formula	space group	case	method	calculated direct band gap [eV]	observed
ZnO	P42/mnm	at 4.5 GPa	HSE06@PBE	2.672	ZnO (P63mc) at ambient pressure: band gap 3.3 eV (298 K)
Mo$_2$Se$_3$Te	P3m1	biaxially strained by +1.2% in the (0001) plane	GW (G0W0@LDA)	1.328	Mo2Se3Te (alloy, P63/mmc): optical gap 1.42 eV (1 layer, photoluminescence peak)